Simulation summary

C$_5$H$_4$N$_2$O$_3$S$_2$ (P$\bar{1}$), -3.6% biaxial strain in the (001) plane by HSE06+D3(BJ) → mean electron mass 2.33 m_e
Bi$_3$SbSeTe$_5$ (Pm), +1% biaxial strain in the (001) plane by MACE-MPA-0+D3(BJ) (machine-learned potential) → energy relative to the unstrained cell 1.073 meV/atom, mean in-plane stress, positive in tension 0.525 GPa
Mn2RuC6N6 (P-31m) by GGA-PBEsol → net moment 0.00 μB/atom
RbAgHgSe2 (I-4m2) by GGA-PBEsol → energy of formation -0.49 eV/atom
PdNi$_3$Au$_3$In$_3$ (P3m1) by WC (remark: doubtful: it includes the strain energy of another functional's geometry) → energy of formation -0.14 eV/atom
Ga3BN2As2 (Pm) by r2SCAN meta-GGA (remark: doubtful: it includes the strain energy of another functional's geometry) → energy of formation -0.15 eV/atom
delta-tantalum nitride (Fm$\bar{3}$m), at 2.5 GPa by OFR2 → volume 10.5 Å³/atom; vs observed: TaN (P6/mmm) at ambient pressure: volume = 11.28 Å³/atom (diffraction)
NbSn$_3$S$_5$Se$_3$ (Cm) by r2SCAN meta-GGA → lattice constant a 12.91 Å, lattice constant b 7.592 Å, lattice constant c 7.395 Å, density 4.726 g/cm³, mean distance to the nearest neighbour 2.548 Å, β of the conventional cell 124.9 °
Ho$_2$CN$_2$O$_2$ (P$\bar{3}$m1), at 20 GPa by GGA-PBEsol → volume 12.0 Å³/atom
Pd$_{10}$InHgSe$_2$ (I4/mmm), +1% biaxial strain in the (001) plane by PET-MAD-S 1.6 (machine-learned potential) → energy relative to the unstrained cell 1.268 meV/atom, mean in-plane stress, positive in tension 1.227 GPa
Rb$_2$TeCl$_4$Br$_2$ (I4/mmm) by GGA-PBEsol → mean electron mass 0.48 m_e
fluorine (Fmmm), at 2 GPa by rev-vdW-DF2 → volume 12.4 Å³/atom
Ti5Co2 (C2/c) by HSE06 hybrid DFT → calculated band gap 0.00 eV
K$_4$NaLiB$_2$P$_4$ (Cm), at 3 GPa by HLE17 → calculated smallest direct gap 2.472 eV
HfPdNiAl (P$\bar{6}$m2) by optB88-vdW → density of states within about 0.2 eV of the Fermi level 0.609 states/eV per atom
tantalum phosphide (Cmcm) by WC → density of states within about 0.2 eV of the Fermi level 0.418 states/eV per atom, mean Fermi velocity 5.242 10⁵ m/s